DFT results

Crystal & Symmetry & System & measured & Functional & Remark & Result \\
\hline
Cs$_{2}$BiCl$_{5}$ & I4mm, No. 107 & neutral native Cl interstitial, calculated in a cell of 32 atoms & - & DD-r2SCANH & - & computed largest gap near E$_{F}$ 3.363 eV; computed energy separation between the highest filled and lowest empty states 2.431 eV; total magnetic moment per cell 1 Bohr magnetons; maximum local spin moment 0.197 Bohr magnetons \\
Ti$_{3}$Sn & Pm-3m, No. 221 & substitutional Si impurity at the Ti site, substituted fraction x = 1/24 & - & BEEF-vdW & - & density of states within about 0.4 eV of the Fermi energy 1.400 states/eV per atom \\
BaHfAs$_{2}$(11-20) surface & R-3m, No. 166 & film thickness 4.0 Å & - & DFT (PBEsol) & - & ionisation energy 3.92 eV \\
Ti$_{3}$VAl$_{2}$N$_{2}$ & P3m1, No. 156 & - & - & DFT (PBEsol) & - & bulk modulus B$_{0}$ 170 GPa \\
Cr$_{3}$B$_{2}$ & P4/mbm, No. 127 & neutral H in an interstitial position, calculated in a cell of 30 atoms & - & optB86b-vdW & - & density of states within about 0.4 eV of the Fermi energy 0.784 states/eV per atom \\
VPdAu & I4mm, No. 107 & - & - & DFT (r2SCAN) & - & Debye temperature from elastic constants 301.5 K \\
Ca$_{3}$In$_{4}$O$_{9}$ & R32, No. 155 & - & - & N12 & - & volume per atom 13.6 Å3/atom \\
ordered MgZr$_{0.5}$Ti$_{0.5}$(110) surface & P4mm, No. 99 & film thickness 8.4 Å & - & DFT (PBEsol) & - & electron work function 3.63 eV \\
Rh$_{3}$Pt & I4/mmm, No. 139 & neutral Rh monovacancy (site 1 of 2), calculated in a cell of 32 atoms & - & hybrid DFT (HSE06) & - & density of states within about 0.4 eV of the Fermi energy 1.062 states/eV per atom \\
Ag$_{5}$Sn & R32, No. 155 & - & - & HISS+SOC & - & density of states within about 0.4 eV of the Fermi energy 0.234 states/eV per atom \\
AlB$_{4}$N$_{4}$As & I-4m2, No. 119 & neutral antisite Al on the As sublattice, 50-atom simulation cell, with respect to the elemental phases & - & DFT-LDA & doubtful: it includes the strain energy of another functional's geometry & defect formation energy 0.57 eV \\
TiNbMo$_{2}$N$_{4}$ & P-6m2, No. 187 & - & - & MACE-MPA-0 (machine-learned potential) & - & lowest ω$_{opt}$(Γ) (< 0 if imaginary) 84.05 1/cm \\
Nb$_{3}$Se$_{4}$ & P6$_{3}$/m, No. 176 & - & - & optB88-vdW & - & density of states within about 0.4 eV of the Fermi energy 0.464 states/eV per atom \\
ordered In$_{0.25}$Ga$_{0.75}$P$_{0.25}$As$_{0.75}$(11-20) surface & R3m, No. 160 & film thickness 8.1 Å & - & hybrid DFT (HSE06) & - & ionisation energy 5.46 eV \\
Ti$_{2}$Mo$_{3}$Si$_{4}$ & P2$_{1}$/c, No. 14 & - & - & DFT (r2SCAN) & - & lattice parameter a 6.560 Å; cell parameter along the b axis 6.633 Å; lattice parameter c 6.420 Å; density 6.242 g/cm³; mean distance to the closest neighbouring atom 2.474 Å; lattice angle β of the conventional cell 109.2 ° \\
PdAuAg$_{6}$ & P-6m2, No. 187 & neutral antisite Au on the Ag sublattice (site 1 of 2), 24-atom simulation cell, with respect to the elemental phases & - & AM05 & doubtful: it includes the strain energy of another functional's geometry & defect formation energy -0.11 eV \\
2H-silver(10-11) surface & - & film thickness 8.8 Å & Ag (Fm-3m): mean surface energy = 1.14 J/m² (crystal-vapour) & PET-OMAD-S (machine-learned potential) & - & surface energy 1.08 J/m2 \\
Cd$_{2}$ZnS$_{3}$ & Cm, No. 8 & neutral S monovacancy (site 3 of 6), 36-atom simulation cell, with respect to the elemental phases & - & BEEF-vdW & - & defect formation energy 2.48 eV \\
CaScGa & P4/nmm, No. 129 & neutral N in an interstitial position, 24-atom simulation cell, with respect to the elemental phases & - & DFT (r2SCAN) & - & defect formation energy -1.79 eV \\
Ti4Mo & P21/m & (100) surface, 8.9 Å film & - & SevenNet-0 (machine-learned potential) & doubtful & surface energy 2.03 J/m2 \\
Co2GaAl & - & (110) film, about 8 Å thick, with Hf for the outermost Al & - & DFT (PBEsol) & - & mean distance to the closest neighbouring atom 2.412 Å; out-of-plane distance between the outermost atoms 6.708 Å; nearest-neighbour distance from a substitution site to the rest of the slab 2.584 Å \\
FrLuSe2 & R-3m & (11-20) surface, 4.1 Å film & - & DFT (PBEsol) & - & ionisation energy 4.91 eV \\
YInO3 & Pnma & (100) surface, 11.6 Å film & - & HISS & - & ionisation energy 7.32 eV \\
EuI$_{2}$ (europium(II) iodide) & Pnma, No. 62 & - & volume = 41.82 Å³/atom (293 K, diffraction) & DFT (r2SCAN) & - & volume per atom 42.3 Å3/atom \\